First-principles data

HSE06 run on Mn3GeO8 [Pm] finished: theoretical band gap = 3.12 eV
G0W0 with spin-orbit coupling run on Cd2AsI [I-42d] finished: theoretical band gap = 1.51 eV
HSE06 run on hexagonal yttrium orthoaluminate finished: theoretical band gap = 5.35 eV
r2SCAN run on Li-Nb-Pd compound LiNb2Pd [P4/nmm] finished: theoretical band gap = 0.00 eV
evGW0 run on Mg2ZnN2 (magnesium zinc nitride) [R-3m] finished: theoretical band gap = 3.12 eV
HSE06 run on AuSbS2 [P21/c] finished: theoretical band gap = 2.21 eV
r²SCAN+rVV10 run on Cs2Ag2Cu2TaVTe8 [P2] finished: theoretical band gap = 0.65 eV
HSE06 run on CsInO2 (cesium indium oxide) [I-42d] finished: theoretical band gap = 3.41 eV
HSE06 run on BiAl2S4 (bismuth aluminum sulfide) [P4/nnc] finished: theoretical band gap = 3.36 eV
HSE06 run on 6H-silicon carbide finished: theoretical band gap = 2.92 eV [measured: band gap = 3.0 eV (6H, indirect)]
HSE06 run on Ac2O3 [P-3m1] finished: theoretical band gap = 4.94 eV
PBEsol run on CaY2Sn [P4/mmm] finished: theoretical band gap = 0.00 eV
HSE06 run on ZnBe2N2 (zinc beryllium nitride) [R-3m] finished: theoretical band gap = 1.72 eV
HSE06 run on MgBe3Ge4S8Cl8 [Cc] finished: theoretical band gap = 3.73 eV
HSE06 run on K2ZnSiS4 [Fddd] finished: theoretical band gap = 3.88 eV
r²SCAN+rVV10 run on rhombohedral bismuth triiodide finished: theoretical band gap = 2.72 eV [measured: band gap = 1.7 eV (direct)]
r2SCAN run on Li12MgZn12In4Ge16 [I-43m] finished: theoretical band gap = 0.00 eV
r2SCAN run on alpha-NaVO3 [C2/c] finished: theoretical band gap = 3.62 eV [measured: band gap = 3.1 eV (powder, 295 K, diffuse reflectance)]
HSE06 run on PbTh7O16 [Fm-3m] finished: theoretical band gap = 2.42 eV
HSE06 run on MgGa2GeP4 [I-42m] finished: theoretical band gap = 2.22 eV
HSE06 run on GeSe2 [P42/nmc] finished: theoretical band gap = 1.07 eV [measured: GeSe2 (amorphous): optical gap = 2.2 eV (optical absorption)]
HSE06+D3 run on CuCdAuSiTe4 [Pc] finished: theoretical band gap = 1.29 eV
HSE06 run on AgSi2As3 [Imm2] finished: theoretical band gap = 0.08 eV
DD-r²SCANH with spin-orbit coupling run on ZnBe2Te3 [I-4m2] finished: theoretical band gap = 2.72 eV